Sr3Cr2O8 in C2, monoclinic
functional: r2SCAN+U
D_calc: 4.57 g/cm^3
E_compound − E_competing phases: -20 meV/atom

bismuth chromite in Pnma, orthorhombic
functional: r2SCANh
r2SCANh band gap: 3.14 eV
experiment: BiCrO3 (monoclinic distorted perovskite, C2/c): band gap 1.4 eV (powder, soft X-ray emission and absorption)